Calculated properties

formula; symmetry; system; functional; volume [Å³ per atom]; experiment
O2 Si1; Ima2, no. 46; +1.5% (100) biaxial strain; non-SCC DFTB (tight binding); 17.1; unstrained O2 Si1 (P3221): volume 12.58 Å³/atom (298 K, diffraction)
Al; R-3c, no. 167; -; PBE; 17.0; Al (Fm-3m): volume 16.41 Å³/atom (diffraction)
kesterite Cu2NiSnSe4; -; +1.5% (110) biaxial strain; PET-OMat-S (machine-learned potential); 23.0; -
Ti3AlC2; P63/mmc; +1% biaxial strain in the (0001) plane; PBEsol; 12.6; -
InGaSb2; P3m1; -; LAK; 34.1; -
α-V2O5; Pmmn, no. 59; -; r2SCAN+D3(BJ)-ATM; 12.5; volume 12.80 Å³/atom (292 K, diffraction)
Co1 Ge2 Pd1 Pt2 Si2; I4mm, no. 107; +1% (001) biaxial strain; PET-OMAD-S (machine-learned potential); 14.3; -
wurtzite MgTe; -; -2.4% (0001) biaxial strain; r2SCAN+D3(BJ); 32.2; unstrained MgTe (P63mc): volume 33.00 Å³/atom (diffraction)
B4 Co1 Fe3; Pm, no. 6; +1% uniaxial strain parallel to [001]; PET-OMat-S (machine-learned potential); 7.9; -
cubic CsPbBr3; Pm-3m; +2% uniaxial strain along [110]; CHGNet 0.3.0 (machine-learned potential); 43.9; unstrained CsPbBr3 (Pm-3m): volume 40.45 Å³/atom (diffraction)
Co3 Cu3 Nb1 Ta1; P-6m2, no. 187; +2.4% (11-20) biaxial strain; MACE-MPA-0 (machine-learned potential); 12.9; -
diamond-cubic Ge; -; -; PBE; 23.9; volume 22.64 Å³/atom (298 K, diffraction)
sarcopside-type Ni3P2O8; -; +2% uniaxial strain parallel to [010]; PET-OMat-S (machine-learned potential); 11.1; unstrained Ni3P2O8 (P21/c): volume 10.65 Å³/atom (diffraction)
cubic double perovskite Ba2YNbO6; -; -; revPBE; 15.9; volume 14.99 Å³/atom (diffraction)
Ge1 Hf1 N8 Si3 Sn1; Pm, no. 6; at p = 4.5 GPa; PET-MAD-S 1.6 (machine-learned potential); 12.1; -
MnNiAs; Pnma; -; PBE; 13.4; -